Simulation summary

With GGA-PBEsol, we obtain for CoS2 (cobalt disulphide) in Pa-3 a DOS near EF (about ±0.4 eV) of 0.620 states/eV per atom, a spin polarization near EF of 13.98 % and a largest atomic spin magnetic moment of 0.705 μ_B. In the lab, CoS2 (Pa-3) shows an ordered moment of 0.85 μB (for Co, neutron diffraction).

With GGA-PBEsol, we obtain for a (100)-oriented WRu3 surface in I4/mmm (film thickness 7.6 Å) a surface energy σ of 3.4 J/m^2.

With EV93, we obtain for a (10-11)-oriented surface of MgZrO3 (magnesium zirconium trioxide) in R-3 (film thickness 8.8 Å) an electron affinity of 1.9 eV.

With HISS, we obtain for YTi2Co2 in I4/mmm a DOS near EF (about ±0.2 eV) of 0.589 states/eV per atom.

Calculations on the point defect W_{U} in Ba2UMnO6 in Fm-3m (site fraction 1/4) with GGA-PBEsol yield a total magnetic moment per cell of 20 μ_B and a largest atomic spin magnetic moment of 3.777 μ_B.

With sX-LDA, we obtain for PdPtSi2S6 in Cm a strong-absorption onset (α = 10 μm⁻¹) of 2.984 eV, a R(589 nm) of 23.00 %, a real refractive index (589 nm) of 2.843, an extinction coefficient k at 589 nm of 0.000, a real refractive index (193 nm) of 2.590 and an extinction coefficient k at 193 nm of 1.129.

Calculations on a (11-20)-oriented RuCo2Ni2Al5 surface in Cm (film thickness 6.1 Å) with r²SCAN yield a DOS near EF (about ±0.2 eV) of 0.412 states/eV per atom, a spin polarization near EF of -14.10 % and a largest atomic spin magnetic moment of 1.346 μ_B.

With HSE06, we obtain for the point defect W_{Cr} (site 1 of 2) in Cr3C2 (trichromium dicarbide) in Cmcm (site fraction 1/18) a DOS near EF (about ±0.4 eV) of 0.470 states/eV per atom.